When Pr2V2O7 in Fd-3m is calculated with PET-OMat-S (machine-learned potential), the minimum optical phonon frequency ω_min at the Γ point (imaginary modes negative) is -197.2 1/cm.

When Cu in Fd-3m is calculated with PET-MAD-S 1.6 (machine-learned potential), the structural energy difference ΔE relative to the hcp phase is 156.9 meV per atom.

We ran TPSS on Pt in Fm-3m and found that its DOS within ~0.2 eV of E_F is 1.825 states/eV per atom and its Fermi velocity averaged over the Fermi surface is 4.204 10⁵ m/s.

When TaNb2 in Fmmm (-1.6% isotropic strain within the (001) plane) is calculated with LDA, the DOS within ~0.2 eV of E_F is 1.467 states/eV per atom and the Fermi velocity averaged over the Fermi surface is 4.634 10⁵ m/s.

We ran r2SCAN on Al3PAs2 in Imm2 (ε_[010] = -0.5%, uniaxial) and found that its orientationally averaged effective hole mass (harmonic average) is 0.302 m₀.

When Bi2RuTiO6 in R-3 is calculated with PBEsol (remark: doubtful: the gap is so narrow that the bands may be inverted), the average electron effective mass is 0.26 m₀.

We ran LDA on ordered Ga0.75Al0.25As in Cm and found that its density is 5.010 g/cm^3, its avg. NN distance r_NN is 2.430 angstrom, its a-axis length is 14.75 angstrom, its unit-cell edge length b is 3.964 angstrom, its cell length c is 6.860 angstrom and its conventional unit cell angle β is 117.7 °.

We ran PBEsol on ordered PtS1.25Se0.75 in Cm and found that its average volume per atom is 22 Å3/atom.

When pyrochlore Y2Hf2O7 (at 4 GPa) is calculated with SevenNet-0 (machine-learned potential), the average volume per atom is 13 Å3/atom.

When Nb2Ti3N5 in I4/mmm (ε_[100] = +2%, uniaxial) is calculated with r2SCAN, the cell length c is 21.51 angstrom, the density is 6.536 g/cm^3, the avg. NN distance r_NN is 2.130 angstrom, the minimum first-shell distance around N is 2.079 angstrom, the first-shell N bond distance (max.) is 2.177 angstrom and the average strain perpendicular to the loading direction is -0.529 %.

We ran GFN1-xTB (tight binding) on ordered AlP0.5As0.5 in R3m (+1.5% isotropic strain within the (0001) plane) and found that its average volume per atom is 22 Å3/atom.

We ran PBE on La2FeCoSi2 in P-4m2 (-0.75% isotropic strain within the (001) plane) (remark: doubtful: the average over energy may be far from the value at the Fermi level itself, and can even change the other way) and found that its DOS within ~0.2 eV of E_F is 0.488 states/eV per atom.

When filled skutterudite YOs4P12 is calculated with PBEsol, the calculated E_g is 0.0 eV. Experiment gives it a band gap of 0 eV (filled skutterudite, a metal, no gap).

When BaCaHf2O6 in P4/mmm is calculated with PBE, the average electron effective mass is 0.49 m₀.

We ran PBEsol on LiLaV2O7 in I-4m2 (ε_[110] = +3%, uniaxial) (remark: doubtful: the gap is so narrow that the bands may be inverted) and found that its orientationally averaged effective hole mass (harmonic average) is 1.432 m₀.

When a free-standing 2D crystal of MoSSe is calculated with HSE06@PBE (remark: doubtful), the VBM depth below vacuum is 6.2 eV.

We ran PET-OMat-S (machine-learned potential) on Nb3MoO8 in Cmmm and found that its Voigt–Reuss–Hill shear modulus is 78.39 GPa, its E_VRH is 207.3 GPa, its isotropic Poisson ratio (VRH) is 0.322, its isotropic aggregate V_P is 7.306 km/s, its transverse wave speed c_T in a polycrystalline solid is 3.740 km/s and its elastic-constant Debye temperature T_D is 538.8 K.

We ran PBE on Sn2GeS3 in P-3m1 and found that its minimum optical phonon frequency ω_min at the Γ point (imaginary modes negative) is -84.35 1/cm.

When monoclinic Li2CO3 is calculated with PBEsol, the a-axis length is 8.353 angstrom, the unit-cell edge length b is 4.990 angstrom, the cell length c is 6.138 angstrom, the density is 2.108 g/cm^3, the avg. NN distance r_NN is 1.492 angstrom and the conventional unit cell angle β is 114.5 °. In experiments on Li2CO3 (C2/c), a = 8.345, b = 4.975, c = 6.16 Å (4 K, neutron powder diffraction, on the paper's own axes) and the density is 2.11 g/cm³ (monoclinic, 298 K).

We ran LDA on 1T-PtTe2 and found that its minimum optical phonon frequency ω_min at the Γ point (imaginary modes negative) is 103.8 1/cm.

When ordered Sn0.75Si0.25O2 in R-3 (+1% isotropic strain within the (0001) plane) is calculated with PBE, the orientationally averaged effective hole mass (harmonic average) is 2.109 m₀.

When tetragonal PbTiO3 in P4mm is calculated with PBE+U, the C33 is 38.42 GPa, the C44 is 36.78 GPa, the isotropic Poisson ratio (VRH) is 0.240, the isotropic aggregate V_P is 3.931 km/s, the transverse wave speed c_T in a polycrystalline solid is 2.300 km/s and the elastic-constant Debye temperature T_D is 314.5 K. As measured, PbTiO3 (P4mm) has a C33 of 105 GPa (single crystal, Brillouin scattering), a C44 of 69 GPa (tetragonal), a Poisson's ratio of 0.2 (perovskite, ceramic, approximate) and a Debye temperature of 337 K (polycrystal, calorimetric, specific heat).

We ran LDA on CuSn4 in Ccce and found that its average volume per atom is 23 Å3/atom.

We ran PBEsol on InWO3 in Pm-3m (ε_[001] = -0.75%, uniaxial) and found that its average volume per atom is 12 Å3/atom.